## monoclinic NbCuO3 in C2/m, #12
SevenNet-l3i5 (machine-learned potential) results
volume: 14.8 Å³ per atom
measured: volume = 13.54 Å³/atom (diffraction)